Crystal & Symmetry & Theory & Remark & Incompressibility [GPa] & experiment \\
\hline
Sn2GeSiO8 & Cmm2 & SevenNet-0 (machine-learned potential) & - & 193 & - \\
Cd2HgS2Se & P3m1 & Stillinger-Weber (force field) & - & 59 & - \\
Al3PAs2 & P3m1 & DFT-PBE & - & 72 & - \\
CdHgSe2 & P-4m2 & Stillinger-Weber (force field) & - & 53 & - \\
TiSiC2 & P3m1 & PET-OMat-S (machine-learned potential) & - & 175 & - \\
ScBi2GaO6 & R-3 & DFT-PBEsol & - & 115 & - \\
trigonal Se & P3_121 & DFT (LDA) & doubtful: it relaxed to a cell whose proportions differ from the given one's by over 8% & 39 & bulk modulus = 8.3 GPa (298 K) \\
Zr4Nb2CN5 & P-3m1 & MACE-MPA-0 (machine-learned potential) & - & 288 & - \\
TiTaC & P3m1 & PET-OMat-S (machine-learned potential) & - & 182 & - \\
Mn4CoPtNi2 & P4mm & PET-OMat-S (machine-learned potential) & - & 160 & - \\
Cu & - & DFT-PBEsol & - & 175 & bulk modulus = 139 GPa (fcc, synchrotron powder XRD under pressure) \\
β-AgMgSb & - & DFT-PBE & - & 50 & - \\
α-Cr & - & DFT-PBE & - & 268 & bulk modulus = 160.1 GPa (293 K) \\
Ga7P6As & R3m & PET-MAD-S 1.6 (machine-learned potential) & - & 76 & - \\
Li3Pb & Fm-3m & PW91 & - & 26 & - \\
AgCuAl2 & P3m1 & MACE-MPA-0 (machine-learned potential) & - & 90 & - \\
FeIr2NbO8 & Imm2 & MACE-MPA-0 (machine-learned potential) & - & 221 & - \\
zinc-blende SnGe & - & AM05 & - & 51 & - \\
RuCo2Pt3Ni2 & P4mm & MACE-MPA-0 (machine-learned potential) & - & 228 & - \\
Mn3Pt & Pm-3m & PET-OMat-S (machine-learned potential) & not the ground state & 208 & - \\
Al3As2Sb & C222 & SevenNet-l3i5 (machine-learned potential) & - & 60 & - \\
HfWO4 & Pc & PET-MAD-S 1.6 (machine-learned potential) & - & 226 & - \\
Sc3Ga2N5 & I4/mmm & DFT-PBE & - & 196 & - \\
PbSrF2I2 & R-3m & PET-MAD-S 1.6+D3(BJ) (machine-learned potential) & - & 21 & - \\
InAlS3 & R-3 & DFT-PBEsol & - & 90 & - \\
La2NiAlO6 & P4/mmm & MACE-MPA-0 (machine-learned potential) & - & 183 & - \\
CuO & F-43m & MACE-MPA-0 (machine-learned potential) & - & 136 & - \\
AlN & F-43m & DFT-PBEsol & - & 201 & AlN (wurtzite, P63mc): bulk modulus = 220 GPa \\
Ru2PtPdSi4 & Pm & MACE-MPA-0 (machine-learned potential) & - & 177 & - \\
KRbBi2F8 & P2/m & DFT-PBEsol & - & 47 & - \\
Ag2YTe2F & Cmmm & PET-MAD-S 1.6 (machine-learned potential) & - & 47 & - \\
Hf2TiNiSi8 & Pm & PET-OMat-S (machine-learned potential) & - & 110 & - \\